{"formula": "BeCd4Zn3S8", "sg": "Pm", "xc": "LDA", "calculated density [g/cm³]": 4.642, "mean NN distance [angstrom]": 2.292, "a-axis lattice constant [angstrom]": 6.714, "lattice parameter b [angstrom]": 3.829, "unit cell dimension c [angstrom]": 12.68, "β (conventional cell) [deg]": 90.50}
{"formula": "HfLi2O3", "sg": "C2/c", "experimental value": "HfLi2O3 (Cc): density 6.54 g/cm³ (directly measured, not X-ray density)", "xc": "PBEsol", "calculated density [g/cm³]": 6.802, "mean NN distance [angstrom]": 2.059, "a-axis lattice constant [angstrom]": 5.324, "lattice parameter b [angstrom]": 8.936, "unit cell dimension c [angstrom]": 5.322, "β (conventional cell) [deg]": 112.0}
{"formula": "C2HfNb", "sg": "P4/mmm", "xc": "PBEsol", "calculated density [g/cm³]": 10.61, "mean NN distance [angstrom]": 2.257, "a-axis lattice constant [angstrom]": 3.200, "unit cell dimension c [angstrom]": 4.514, "mean distance between the hafnium site and the 6 closest atoms [angstrom]": 2.261}
{"formula": "BrCs4N", "sg": "P-43m", "xc": "PBEsol", "calculated density [g/cm³]": 2.618, "mean NN distance [angstrom]": 2.892, "a-axis lattice constant [angstrom]": 7.349, "average distance from the Cs site to the atoms in its nearest-neighbour shell [angstrom]": 2.747}
{"formula": "LiMg", "sg": "R-3m", "xc": "PBE", "calculated density [g/cm³]": 1.231, "mean NN distance [angstrom]": 3.093, "a-axis lattice constant [angstrom]": 3.108, "unit cell dimension c [angstrom]": 15.12, "mean distance between the magnesium site and the 12 closest atoms [angstrom]": 3.101}
{"formula": "CaCl2", "sg": "Fm-3m", "experimental value": "CaCl2 (hydrophilite, Pnnm): density 2.15 g/cm³", "xc": "PBEsol", "calculated density [g/cm³]": 2.529, "mean NN distance [angstrom]": 2.871, "a-axis lattice constant [angstrom]": 6.631, "mean distance between the chlorine site and the 4 closest atoms [angstrom]": 2.871}
{"formula": "A15 GaMo3", "case": "(001)-plane biaxial strain: +1%", "xc": "PBE", "calculated density [g/cm³]": 9.555, "mean NN distance [angstrom]": 2.561, "distance from gallium to the closest atom in its first coordination shell [angstrom]": 2.771, "largest Ga–ligand distance in the first coordination shell [angstrom]": 2.803, "strain along the (001) plane normal [%]": -0.586}
{"formula": "ordered Hf0.25Zr0.75S2", "sg": "P1", "xc": "r2SCAN", "calculated density [g/cm³]": 4.776, "mean NN distance [angstrom]": 2.543, "a-axis lattice constant [angstrom]": 6.140, "lattice parameter b [angstrom]": 6.366, "unit cell dimension c [angstrom]": 6.393, "average distance from the S site to the atoms in its nearest-neighbour shell [angstrom]": 2.617}
{"formula": "Ac2ZnHg", "sg": "Fm-3m", "xc": "r2SCAN", "calculated density [g/cm³]": 9.514, "mean NN distance [angstrom]": 3.443, "a-axis lattice constant [angstrom]": 7.951, "mean distance between the mercury site and the 8 closest atoms [angstrom]": 3.443}
{"formula": "gamma''-FeN", "case": "(001)-plane biaxial strain: -2.4%", "xc": "PBEsol", "calculated density [g/cm³]": 6.395, "mean NN distance [angstrom]": 1.807, "distance from iron to the closest atom in its first coordination shell [angstrom]": 1.807, "largest Fe–ligand distance in the first coordination shell [angstrom]": 1.807, "strain along the (001) plane normal [%]": 3.740}
{"formula": "Au2S3", "sg": "Fdd2", "experimental value": "Au2S3 (amorphous): density 8.75 g/cm³", "xc": "r2SCAN", "calculated density [g/cm³]": 7.795, "mean NN distance [angstrom]": 2.353, "a-axis lattice constant [angstrom]": 11.60, "lattice parameter b [angstrom]": 14.35, "unit cell dimension c [angstrom]": 5.018, "average distance from the S site to the atoms in its nearest-neighbour shell [angstrom]": 2.383}
{"formula": "MgTi2O4", "sg": "Fd-3m", "case": "-2.4% biaxial strain in the (001) plane", "experimental value": "unstrained MgTi2O4 (spinel, Fd-3m): density 4.05 g/cm³ (pycnometry)", "xc": "r2SCAN", "calculated density [g/cm³]": 4.121, "mean NN distance [angstrom]": 1.963, "distance from titanium to the closest atom in its first coordination shell [angstrom]": 2.033, "largest Ti–ligand distance in the first coordination shell [angstrom]": 2.053, "strain along the (001) plane normal [%]": 2.773}
{"formula": "F2Ge", "sg": "Pnma", "experimental value": "F2Ge (orthorhombic, P212121): density 3.64 g/cm³ (298 K)", "xc": "PBEsol", "calculated density [g/cm³]": 4.014, "mean NN distance [angstrom]": 1.955, "lattice parameter b [angstrom]": 3.455, "mean distance between the germanium site and the 7 closest atoms [angstrom]": 2.445}
{"formula": "NiSbYb", "sg": "F-43m", "experimental value": "a = 6.238 Å (diffraction)", "xc": "PBEsol", "calculated density [g/cm³]": 9.560, "mean NN distance [angstrom]": 2.712, "a-axis lattice constant [angstrom]": 6.262, "mean distance between the ytterbium site and the 4 closest atoms [angstrom]": 2.712}
{"formula": "ZnTe", "sg": "P63mc", "experimental value": "ZnTe (cubic, F-43m): density 5.72 g/cm³ (298 K)", "xc": "PBE", "calculated density [g/cm³]": 5.431, "mean NN distance [angstrom]": 2.674, "a-axis lattice constant [angstrom]": 4.365, "unit cell dimension c [angstrom]": 14.31, "mean distance between the tellurium site and the 4 closest atoms [angstrom]": 2.676}
{"formula": "C6CrHf2Ta3", "sg": "Cm", "xc": "PBE", "calculated density [g/cm³]": 12.49, "mean NN distance [angstrom]": 2.202, "a-axis lattice constant [angstrom]": 13.81, "lattice parameter b [angstrom]": 3.193, "unit cell dimension c [angstrom]": 6.342, "β (conventional cell) [deg]": 103.3}